DFT results

At the the Bethe-Salpeter equation (on r²SCAN's bands) level, pseudowollastonite-type SrGeO3 (C2/c) (gap: G0W0) shows a lowest singlet exciton binding energy from the Bethe–Salpeter equation of 0.848 eV, an energy separation from S1 to the first bright excitonic state of 215 meV, an offset above S1 of the lowest singlet exciton that is not optically dark of 59 meV, a total oscillator strength of the lowest bright exciton of 0.25 per nm³, an oscillator strength of the first bright exciton along its strongest polarization direction of 0.8 per nm³ and a singlet–triplet energy gap ΔEST of 261.3 meV.
At the r²SCAN+U level, lithium nickel titanium oxide (Li₄Ni₃Ti₅O₁₆) (Cm, monoclinic) shows an incompressibility of 147 GPa.
According to r²SCAN, Sr4SnO6 (R-3c) has an incompressibility of 98 GPa.
At the HSE06 level, strontium niobium oxide (SrNb₆O₁₆) (Cm, monoclinic) shows a ΔEf of -2.8 eV atom⁻¹.
According to HSE06, yttrium copper sulfide (Y₄CuS₃) (Pm3̄m, cubic) has a total magnetic moment per atom of 0.2 Bohr magnetons per atom.
At the r²SCAN+rVV10 level, CaCe(PO₄)₂ (I4̄m2, tetragonal) shows a calculated energy band gap of 1.7 eV.
At the Boltzmann equation in r²SCAN+rVV10 level, SrPdTeO₆ (P312, trigonal) shows a r2SCAN BTE coherent share of κ_lat at 300 K of 1.42 %, a κL anisotropy (max/min) at 300 K from the r²SCAN phonon BTE of 2.45, a lattice contribution to the thermal conductivity along the least conducting axis at 300 K, calculated by solving the BTE with the r²SCAN functional of 5.03 W m⁻¹ K⁻¹, a mean relative phonon linewidth at 300 K (BTE, r2SCAN) of 0.77 % and a directionally averaged lattice thermal conductivity κL at 300 K from the r2SCAN phonon BTE of 9.88 W m⁻¹ K⁻¹.
At the r²SCAN+rVV10 level, CuAlP₂S₆ (R3, rhombohedral) shows a mean atomic volume of 20 A^3/atom.
According to HSE06, mercury tantalum oxide (HgTa₂O₆) (Pbcn, orthorhombic) has a mean atomic volume of 13 A^3/atom.
According to r²SCAN, silver magnesium indium selenide (AgMgInSe₃) (Cm, monoclinic) has a total magnetic moment per atom of 0.0 Bohr magnetons per atom.
According to r²SCAN, the Mn-Fe compound Mn₂Fe (I4/mmm, tetragonal) has a mean atomic volume of 13 A^3/atom.
At the Boltzmann equation in PET-OMat, on a structure that the potential relaxed and DFT didn't level, alpha-copper(II) orthovanadate (temperature: 300) (remark: without scattering by spins) shows an isotropic average of the lattice thermal conductivity κl at 300 K from MLP-based BTE calculations of 4.93 W m⁻¹ K⁻¹ and a MLIP-BTE average κ_lat at 300 K with no isotope scattering of 4.95 W m⁻¹ K⁻¹.
According to r²SCAN, BiO₂ (bismuth dioxide) (C2/c, monoclinic) has a mean atomic volume of 14 A^3/atom. In the lab, it shows a volume of 13.98 Å³/atom (diffraction).
At the r²SCAN+rVV10 level, OsSbTe (P2₁/c, monoclinic) shows a κ_lat along the a axis at 300 K from the phonon Boltzmann equation in r2SCAN of 21.75 W m⁻¹ K⁻¹, a r2SCAN lattice thermal conductivity κL in the b direction at 300 K from the phonon Boltzmann equation of 22.23 W m⁻¹ K⁻¹, a c-axis lattice thermal conductivity at 300 K from the Boltzmann transport equation with r2SCAN of 23.56 W m⁻¹ K⁻¹, a κ-weighted median phonon MFP (r2SCAN, BTE, 300 K) of 98.0 nm, an average lattice thermal conductivity κL at 300 K without isotope scattering (Boltzmann transport equation, r2SCAN) of 23.48 W m⁻¹ K⁻¹ and a four-phonon scattering fraction for heat-carrying modes at 300 K from the Boltzmann transport equation with r2SCAN of 3.4 %.
According to r²SCAN, lithium palladium hydride (Li₂PdH₂) (I4/mmm, tetragonal) has a total magnetic moment per atom of 0.0 Bohr magnetons per atom.
According to r²SCAN+rVV10, HfTeSe₄ (P2/m, monoclinic) has a total magnetic moment per atom of 0.0 Bohr magnetons per atom.